Computed values

At the LAK level, tetragonal Ba₂FeNbO₆ in P4/mmm, no. 123 shows a magnetic moment of 0.48 μB/atom. At the PBE level, orthorhombic MnPtNi₂ in Pmmm, no. 47 (-0.5% uniaxial strain along [001]) shows a magnetic moment of 1.25 μB/atom. According to HSE03, La2RuAlO6 in I4/m (+2.4% uniaxial strain along [001]) has a magnetic moment of 0.10 μB/atom. According to PBE, KFeSe2 in C2/c has a magnetic moment of 0.00 μB/atom. According to TPSS, Sr2RuSnO6 in P4/mbm has a magnetic moment of 0.20 μB/atom. At the r2SCAN level, orthorhombic KRb₃Ni₂O₄ in Amm2, no. 38 (+1.2% biaxial strain in the (001) plane) shows a magnetic moment of 0.40 μB/atom. At the RPBE level, cubic PbRuO₃ in Pm3̄m, no. 221 (at 5 GPa) shows a magnetic moment of 0.33 μB/atom. According to rev-vdW-DF2, trigonal CrSSe in P3m1, no. 156 (-3% biaxial strain in the (0001) plane) has a magnetic moment of 0.70 μB/atom. At the revPBE level, cubic VS₂ in Pa3̄, no. 205 (+1% biaxial strain in the (001) plane) shows a magnetic moment of 0.51 μB/atom. At the PBE+D3(BJ) level, VPbSSe3 in P3m1 (on the lattice of VSnSSe3) shows a magnetic moment of 0.18 μB/atom. At the LDA level, orthorhombic CrSBr in Pmmn, no. 59 (at 2 GPa) shows a magnetic moment of 1.00 μB/atom. When CrSBr (orthorhombic layered van der Waals, Pmmn) at ambient pressure is measured, the saturation moment per atom is 0.9167 μB (single crystal, in a saturating field, magnetization). According to PBE, cubic Be₃Fe₂₀C₆ in Fm3̄m, no. 225 has a magnetic moment of 1.22 μB/atom.